Computed values

barium beryllium sulfide BaBeS2 [C2/c]
functional: r2SCAN
computed direct gap Eg^dir: 3.27 eV

sodium niobium selenide NaNbSe2 [P6_3/mmc]
functional: HSE06
computed direct gap Eg^dir: 1.59 eV

lithium scandium sulfide LiScS2 [Cmmm]
functional: r2SCAN
computed direct gap Eg^dir: 1.58 eV

chalcopyrite MgSiAs2 [I-42d]
functional: HSE06
computed direct gap Eg^dir: 1.82 eV
density ρ: 3.58 g/cm3
formation energy ΔEcp relative to the most competing phases: -14 meV per atom
experimental value: band gap = 1.83 eV

BeB2Se4 [I-4]
functional: HSE06
computed direct gap Eg^dir: 2.84 eV

GeSiCl [P-3m1]
functional: HSE06
computed direct gap Eg^dir: 1.86 eV

BaPbTi2O6 [I4mm]
functional: HSE06
computed direct gap Eg^dir: 3.64 eV

CsSnBr3 [I4/mcm]
functional: HSE06
computed direct gap Eg^dir: 0.94 eV

sodium dihydrogen phosphide [Imm2]
functional: r2SCAN
computed direct gap Eg^dir: 2.44 eV

LaAuOTe [P4/nmm]
functional: HSE06
computed direct gap Eg^dir: 1.63 eV

Ga2Te2Se [Cc]
functional: HSE06
computed direct gap Eg^dir: 2.04 eV
experimental value: Ga2Te2Se (defect zincblende with ordered vacancy planes, F-43m): band gap = 1.22 eV (optical transmission and reflectance)

cesium zinc tantalum telluride CsZnTaTe4 [I-4]
functional: HSE06
computed direct gap Eg^dir: 2.10 eV

sodium tetrafluoroaluminate [P2_1/c]
functional: HSE06
computed direct gap Eg^dir: 9.40 eV

CaB2O4 [I-4]
functional: HSE06
computed direct gap Eg^dir: 8.74 eV

bismuth selenoiodide [Pnma]
functional: HSE06
computed direct gap Eg^dir: 2.21 eV
experimental value: BiSeI (Pnma): smallest direct gap = 1.39 eV (film, room-temperature photoluminescence peak)

CsTaB6O12 [R-3]
functional: HSE06
computed direct gap Eg^dir: 6.53 eV

kotoite (magnesium orthoborate)
functional: HSE06
computed direct gap Eg^dir: 7.62 eV

potassium bismuth fluoride KBiF4 [Pmmn]
functional: HSE06
computed direct gap Eg^dir: 6.61 eV

In2AgS3Cl [Imm2]
functional: r2SCAN
computed direct gap Eg^dir: 1.50 eV

TlSbSe2 [R-3m]
functional: HSE06
computed direct gap Eg^dir: 0.08 eV
experimental value: TlSbSe2 (monoclinic, P21): band gap = 0.82 eV (single crystal)

CaGeP2S6 [R3]
functional: HSE06
computed direct gap Eg^dir: 2.95 eV

LaGeTaO6 [P312]
functional: r2SCAN
computed direct gap Eg^dir: 4.00 eV

rubidium thallium chloride RbTlCl2 [Fm-3m]
functional: HSE06
computed direct gap Eg^dir: 5.27 eV

antiperovskite Sr3SbN
functional: HSE06
computed direct gap Eg^dir: 0.96 eV
density ρ: 4.77 g/cm3
formation energy ΔEcp relative to the most competing phases: -117 meV per atom
experimental value: band gap = 1.15 eV (powder, diffuse reflectance)